Computed values

formula	symmetry	system	expt.	method	result
La2O7Zr2	Fd-3m	-	-	HSE06, of the electrons alone, at long wavelengths	birefringence 0.000; refraction index 2.045
GeO2	I-43m	-	GeO2 (P42/mnm): electronic permittivity = 4.4 (along c)	DFT (r2SCAN)	ε_inf 2.25; lowest optical phonon frequency at Γ 79 1/cm; highest zone-centre phonon wavenumber with the longitudinal-optical (LO) correction 955 1/cm; mean infrared-active phonon frequency 317 1/cm
PdSnSe2	Imma	(100) surface	-	r²SCAN+rVV10	surface energy σ 0.30 J/m^2
Ruddlesden–Popper Li2Nb2O7Sr	Cmcm	-	-	DD-RSH-CAM with spin-orbit coupling	calculated energy gap 4.26 eV
CNb2S2	R-3m	-	-	optB86b-vdW	formation enthalpy -0.99 eV atom⁻¹
FeNiPt2	P4/mmm	-	-	DFT (PBEsol)	average phonon-limited current spin polarization 84 %; largest phonon-limited transport spin polarisation along any direction 85 %; unsigned mean current spin polarisation with phonon scattering alone 84 %; phonon-limited electrical resistivity at 300 K in the lowest-resistivity direction 4.07 uOhm cm
Cu2Li2P2Sr	R-3m	-	-	DFT (r2SCAN)	formation enthalpy -0.79 eV atom⁻¹
ordered Mg0.25Cd0.25Zn0.5Te	I-4	-	-	r²SCAN+rVV10	average volume per atom 30.9 Å3/atom
ScSbTe	Pnma	start: HSE06	-	GW (G0W0 from HSE06)	calculated energy gap 0.29 eV
NbIrGe	Pnma	-	-	DFT (r2SCAN)	width of the spectral range with hyperbolic behavior 0.00 eV; chroma √(a*² + b*²) 3; L* 79; a* (redness/greenness) -1; b* component in CIE L*a*b* color space 3; smallest principal value of ħω_p 1.54 eV
Al4CO4	Cmc21	-	-	r²SCAN+rVV10	rigidity modulus 72 GPa; Young modulus 185 GPa
Bi2Fe2Al2O9	Pbam	-	-	r²SCAN+U	average volume per atom 13.0 Å3/atom